DFT results

compound & space group & system & theory & remark & result & measured \\
\hline
(100) CaZn2Si2 surface & Imm2 & t_film = 8.2 Å & SevenNet-0 (machine-learned potential) & - & E_surf 0.53 J m⁻² & - \\
AgSn2 & Fm-3m & gallium substituting for tin, substitution level 1/16 & r²SCAN & doubtful & density of states N(E) averaged over approximately EF ± 0.4 eV 0.460 states/eV per atom & - \\
(110) TiGeSi surface & F222 & t_film = 8.5 Å & PBEsol & doubtful: it includes the strain energy of another functional's geometry & E_surf 2.09 J m⁻² & - \\
Mo3S4Se2 & - & neutral sulfur antisite on the selenium site (site 2 of 2) in a sheet, 27-atom supercell & RPBE & doubtful & CBM depth below vacuum 3.83 eV & - \\
(11-20) rhombohedral BiAlO3 surface & R3c & t_film = 8.0 Å & r²SCAN & doubtful: it includes the strain energy of another functional's geometry & E_surf 1.36 J m⁻² & - \\
(001) platinum surface & - & t_film = 9.9 Å & rVV10 & - & workfunction 5.92 eV & Pt (Fm-3m): work function = 5.65 eV (photoelectric effect and contact potential difference) \\
PbCdSe2 & R-3m & neutral lead-site vacancy, 28-atom host supercell, chemical potentials taken from the elemental phases & PBEsol & - & formation enthalpy 1.80 eV & - \\
AlInB4N3P3 & Cm & - & PBEsol & doubtful: the cell and its end members may not have kept one structure & Al2B4N3P3–In2B4N3P3 mixing energy (Cm endmembers as reference) 58.13 meV atom⁻¹ & - \\
(010) Sc2AlN3 surface & C2/c & t_film = 13.9 Å & PBEsol & - & CBM depth below vacuum 3.56 eV & - \\
ordered AlTe0.5Se0.5 & - & iodine substituting for tellurium in a sheet, substitution level 1/9 & PBE & - & cell parameter a 3.939 Å; thickness t measured between outermost atomic centres 5.128 Å; avg. dopant–NN distance (3 neighbors) 2.827 Å; relative change in area per atom -0.649 % & - \\
Sn3Si2GeO12 & P1 & - & MACE-MPA-0 (machine-learned potential) & - & transverse elastic wave velocity in the polycrystal 2.102 km/s; Debye temperature ΘD from the average sound velocity 273.7 K & - \\
Al3In3SbAs4P & Cm & - & PBEsol & - & bulk modulus K 62 GPa & - \\
BiSbN2F2 & C2/c & sheet, 1 layer & B3LYP & - & CBM depth below vacuum 4.12 eV & - \\
InAlN2 & P3m1 & (11-20) surface, 8.3 Å film & PBEsol & - & E_surf 1.51 J m⁻² & - \\
3R-MoSSe & - & two-dimensional (2D) nanosheet, 3L & HSE06 & - & calculated Eg^dir 1.137 eV & - \\
alpha-tin & Fd-3m & - & MACE-MPA-0 (machine-learned potential) & - & average volume per atom 35.8 Å³/atom & volume = 34.19 Å³/atom (diffraction) \\
Fe7Co4Ni3 & P4/mmm & - & r²SCAN & - & density of states N(E) averaged over approximately EF ± 0.4 eV 0.786 states/eV per atom; spin polarization ratio near the Fermi energy -66.61 %; largest atomic spin magnetic moment 3.047 Bohr magnetons & - \\
(110) GeAlAsSe surface & P4/mmm & t_film = 8.2 Å & PET-OMAD-S (machine-learned potential) & - & E_surf 0.38 J m⁻² & - \\
chalcopyrite AgGaS2 & I-42d & (110) surface, 6.1 Å film & PBE & - & CBM depth below vacuum 4.12 eV & - \\
NiCu2Al3 & P-3m1 & (10-10) surface, 14.3 Å film & PBEsol & - & density of states N(E) averaged over approximately EF ± 0.2 eV 0.263 states/eV per atom & - \\
(110) Heusler MnNi2Sb surface & - & t_film = 6.3 Å & PBEsol & - & mean NN distance 2.520 Å; separation of the film's two opposite outermost atomic planes 4.607 Å; shortest interatomic distance 2.473 Å & - \\
(11-20) RhCo surface & R-3m & t_film = 7.9 Å & AM05 & - & magnetization M 1.19 μB per atom & - \\
titanium monosilicide & Cmmm & - & LDA & doubtful: it includes the strain energy of another functional's geometry & E_form -0.60 eV/atom & TiSi (Pnma): formation enthalpy = -143 kJ/mol, or -0.741 eV/atom (mass spectrometry) \\
ZnCuF4 & I4/mcm & - & PBE & - & ρ 5.066 g/cc; mean NN distance 1.974 Å; cell parameter a 5.156 Å; unit cell dimension c 10.11 Å; average distance d_avg from Zn to the 8 nearest atoms 2.217 Å & - \\